{"formula": "PtCo2Si6", "sg": "Immm, No. 71", "xc": "PET-OMat-S (machine-learned potential)", "volume per atom [Å³ per atom]": 13.9}
{"formula": "Sr3ScFeO6", "sg": "R-3c, No. 167", "xc": "PBE+U", "volume per atom [Å³ per atom]": 14.1}
{"formula": "Cd3AlGaSnO8", "sg": "Cm, No. 8", "case": "under biaxial strain of -1% in the (010) plane", "xc": "GGA-PBE", "d_max from Al to its first coordination shell [Å]": 1.958, "(010) out-of-plane strain [%]": 1.146}
{"formula": "LiFeC2O6", "sg": "R32, No. 155", "xc": "SCAN", "largest local spin magnetic moment μ_spin [μ_B]": 4.159}
{"formula": "wurtzite GaP", "xc": "r²SCAN", "computed Eg^dir [eV]": 1.736, "experimental value": "GaP (P63mc): band gap = 2.19 eV (nanostructure, film, 10 K, photoluminescence excitation)"}
{"formula": "HfW2TiSi4", "sg": "Pm, No. 6", "case": "under biaxial strain of -0.5% in the (001) plane", "xc": "GGA-PBEsol", "lattice constant a [Å]": 4.845, "unit-cell edge length b [Å]": 3.994, "c-axis lattice parameter [Å]": 6.116, "density [g/cm³]": 9.914, "mean distance to the closest neighbouring atom [Å]": 2.525, "minimum first-shell distance around Ti [Å]": 2.585}
{"formula": "galena (PbS)", "xc": "PW91", "hole conductivity effective mass (directional harmonic mean) [m₀]": 0.136, "experimental value": "hole mass = 0.1 m_e"}
{"formula": "Sc4InN5", "sg": "I4/mmm, No. 139", "xc": "GGA-PBE", "frequency of the lowest Γ-point optical mode (negative values denote imaginary frequencies) [cm⁻¹]": 109.4}
{"formula": "TaSbO5", "sg": "Cmcm, No. 63", "xc": "CHGNet 0.3.0 (machine-learned potential)", "bulk modulus B [GPa]": 175}
{"formula": "In8Te2Se3S3", "sg": "Pm", "xc": "PBE+D3(BJ)", "volume per atom [Å³ per atom]": 29.5}
{"formula": "paraelectric hexagonal YMnO3", "case": "under biaxial strain of -1% in the (10-10) plane", "xc": "GGA-PBE", "largest local spin magnetic moment μ_spin [μ_B]": 3.602, "strain energy [meV atom⁻¹]": 1.523, "mean in-plane stress σ∥ (positive = tensile) [GPa]": -2.129, "experimental value": "unstrained YMnO3 (hexagonal, P63cm): ordered moment = 2.9 μB (for Mn, 30 K, neutron powder diffraction)"}
{"formula": "Hf2WMoN4", "sg": "C2/m, No. 12", "xc": "GGA-PBEsol", "DOS near EF (about ±0.2 eV) [states/eV per atom]": 0.242}
{"formula": "Mo3TlTe3", "sg": "P63/m", "case": "-1.5% biaxial strain in the (10-10) plane, other dimensions held", "xc": "SevenNet-l3i5 (machine-learned potential)", "strain energy [meV atom⁻¹]": 3.932, "mean in-plane stress σ∥ (positive = tensile) [GPa]": -1.617}
{"formula": "MnI2", "sg": "C2/m, No. 12", "xc": "HSE", "largest local spin magnetic moment μ_spin [μ_B]": 4.511, "experimental value": "MnI2 (hexagonal, P-3m1): ordered moment = 4.6 μB (for Mn, neutron diffraction)"}
{"formula": "SnSi4C7", "sg": "P-6, No. 174", "xc": "GFN1-xTB (tight binding)", "remark": "without LO-TO splitting", "top zone-centre optical mode [cm⁻¹]": 1122}
{"formula": "As4Se3S3", "case": "nanosheet, uniaxial Δa/a0 = +2%, with a the shortest lattice vector", "xc": "GGA-PBEsol", "remark": "doubtful", "ionisation energy [eV]": 5.43}
{"formula": "Ti3AlC2 MAX phase", "case": "+1% (0001) biaxial strain, out-of-plane dimension fixed", "xc": "GGA-PBEsol", "mean distance to the closest neighbouring atom [Å]": 2.229, "minimum first-shell distance around C [Å]": 2.071, "d_max from C to its first coordination shell [Å]": 2.192}
{"formula": "Sb", "sg": "Pm-3m", "xc": "GGA-PBEsol", "remark": "doubtful", "DOS near EF (about ±0.2 eV) [states/eV per atom]": 0.478}
{"formula": "Rb2Cs2PCl", "sg": "R-3m, No. 166", "xc": "GGA-PBE", "E_form [eV/atom]": -0.77}
{"formula": "Na2MnCl4", "sg": "Pbam, No. 55", "case": "ε_[001] = +1.5%, uniaxial", "xc": "SevenNet-l3i5 (machine-learned potential)", "strain energy [meV atom⁻¹]": 0.554, "σ (uniaxial, tension positive) [GPa]": 0.505}
{"formula": "GeSe", "case": "sheet, +0.75% biaxial strain in its plane", "xc": "HSEsol", "computed Eg^dir [eV]": 1.410}
{"formula": "2H-MoTe2", "xc": "rVV10", "frequency of the lowest Γ-point optical mode (negative values denote imaginary frequencies) [cm⁻¹]": 22.84}
{"formula": "full-Heusler LiRhGa2", "xc": "DFT-LDA", "c44 [GPa]": 89.89, "Poisson's ratio (Hill)": 0.357}
{"formula": "2H-BaMnO3", "sg": "P63/mmc", "xc": "r²SCAN", "remark": "doubtful: it includes the strain energy of another functional's geometry", "total-energy difference E − E_P63mc [meV atom⁻¹]": -0.05}
{"formula": "CrTiHfN3", "sg": "P3m1, No. 156", "case": "ε_[0001] = -2.4%, uniaxial", "xc": "GGA-PBEsol", "lattice constant a [Å]": 3.085, "c-axis lattice parameter [Å]": 6.977, "density [g/cm³]": 9.248, "mean distance to the closest neighbouring atom [Å]": 2.103, "minimum first-shell distance around Cr [Å]": 2.044, "d_max from Cr to its first coordination shell [Å]": 2.096}
{"formula": "Sr2Ag2AsPb", "sg": "P-6m2, No. 187", "xc": "GGA-PBE", "DOS near EF (about ±0.2 eV) [states/eV per atom]": 0.423}
{"formula": "VSiC2", "sg": "P63mc", "xc": "PET-OMat-S (machine-learned potential)", "volume per atom [Å³ per atom]": 11.1}
{"formula": "Al2GeO5", "sg": "Pnma", "xc": "GGA-PBEsol", "density [g/cm³]": 3.894, "mean distance to the closest neighbouring atom [Å]": 1.757, "lattice constant a [Å]": 7.807, "unit-cell edge length b [Å]": 5.907, "c-axis lattice parameter [Å]": 7.641, "⟨d⟩ from the Ge site to its 4 NNs [Å]": 1.753}
{"formula": "Mg3ZnO4", "sg": "R-3m, No. 166", "xc": "r²SCAN", "computed Eg [eV]": 4.06}
{"formula": "wurtzite BeS", "xc": "GW (G₀W₀@PBEsol)", "computed Eg^dir [eV]": 6.575}
{"formula": "antifluorite Li2Se", "sg": "Fm-3m", "xc": "GGA-PBE", "computed Eg^dir [eV]": 3.362}
{"formula": "Nb2O5", "sg": "Pbam", "xc": "HSEsol", "computed Eg [eV]": 3.97, "experimental value": "Nb2O5 (U3O8 type): band gap = 3.3 eV"}